DFT results

| Formula | Symmetry | System | Functional | Remark | Result | experiment |
|---|---|---|---|---|---|---|
| Pb7S3SeTe3 | R3m | - | HSE | - | calculated minimum direct energy gap 0.710 eV | - |
| tetragonal SnZnO3 | I4/mcm | - | HSE | - | calculated minimum direct energy gap 2.229 eV | SnZnO3 (R-3): band gap 3.7 eV (powder, optical absorption) |
| trigonal GaAgS2 | P3m1 | uniaxial [11-20] strain of +1.5% | HISS | - | calculated minimum direct energy gap 2.299 eV; harmonic mean of the directional hole effective masses 0.534 mₑ | unstrained GaAgS2 (I-42d): band gap 2.62 eV (298 K) |
| orthorhombic Ga4N2PAs | Pmm2 | - | HSE06+D3(BJ) | doubtful | calculated minimum direct energy gap 0.276 eV | - |
| RbKH2I4 | I422 | - | r²SCAN | - | calculated minimum direct energy gap 4.251 eV | - |
| AgCuAl2S4 | I-42m | - | HSE | - | calculated minimum direct energy gap 2.639 eV; harmonic mean of the directional hole effective masses 0.650 mₑ | - |
| CO2-III | Cmce | +2.25% (010) biaxial strain, out-of-plane dimension fixed | DD-RSH-CAM | - | calculated minimum direct energy gap 12.95 eV | - |
| monoclinic GaAlPSb | Pm | - | HSE | - | calculated minimum direct energy gap 0.660 eV | - |
| Ag3P11 | Cm | -1% biaxial strain in the (100) plane | r2SCANh | - | calculated minimum direct energy gap 1.877 eV; 50th-percentile optical transition energy 4.809 eV | - |
| tetragonal BiCdBaH | P4/nmm | lattice parameters set to BaCdBiF values | HSE | - | calculated minimum direct energy gap 0.733 eV | - |
| rhombohedral Sn3CdSe2Te2 | R3m | lattice parameters set to CdPb3Se2Te2 values | HSE | - | calculated minimum direct energy gap 0.681 eV | - |
| trigonal SnHf4S7Se3 | P3m1 | uniaxial [11-20] strain of +2.4% | B1WC | - | calculated minimum direct energy gap 2.088 eV | - |
| cubic Ca3SrPo4 | Pm-3m | +1% (110) biaxial strain | HSEsol | - | calculated minimum direct energy gap 2.067 eV; 50th-percentile optical transition energy 5.011 eV | - |
| trigonal Lu4AgLi3Te8 | P-3m1 | - | r2SCANh | - | calculated minimum direct energy gap 1.714 eV; 50th-percentile optical transition energy 5.116 eV | - |
| Li2CuBiS4 | Pc | - | LC-ωPBE | - | calculated minimum direct energy gap 5.553 eV | - |
| γ-Si3N4 | Fd-3m | uniaxial [110] strain of +1.6% | mTASK | - | calculated minimum direct energy gap 4.840 eV | unstrained Si3N4 (Fd-3m): band gap 5.05 eV |
| monoclinic BiS2 | C2/m | uniaxial [001] strain of -0.8% | HSE06+D3(BJ) | - | calculated minimum direct energy gap 1.916 eV | - |
| rhombohedral ZrHf3S8 | R-3m | uniaxial [1-100] strain of +2.4% | HSE06+D3 | - | calculated minimum direct energy gap 1.830 eV; harmonic mean of the directional hole effective masses 0.382 mₑ; strain energy 5.327 meV atom⁻¹; uniaxial normal stress (compression negative) 3.118 GPa | - |
| rhombohedral Te | R-3 | at 2 GPa | HSE | - | calculated minimum direct energy gap 1.030 eV | Te (P3121) at ambient pressure: band gap 0.33 eV (0 K) |
| Al2Se3 | Pna21 | -1.6% uniaxial strain along [100] | GGA-PBEsol | - | calculated minimum direct energy gap 1.035 eV | unstrained Al2Se3 (defect wurtzite, P63mc): band gap 3.1 eV (300 K) |
| rhombohedral Cd4PbTe5 | R3m | - | HSE | - | calculated minimum direct energy gap 1.633 eV | - |
| monoclinic C5H4O3 | P2_1/c | - | HSE06+D3 | - | calculated minimum direct energy gap 4.722 eV | - |
| BaNb2O6 | Pmma | +1.2% biaxial strain in the (001) plane | B3LYP | - | calculated minimum direct energy gap 4.135 eV | unstrained BaNb2O6 (C2221): band gap 3.84 eV (powder, diffuse reflectance) |
| monoclinic CdAg2GeO3Se | Cm | - | HLE17 | - | calculated minimum direct energy gap 0.679 eV | - |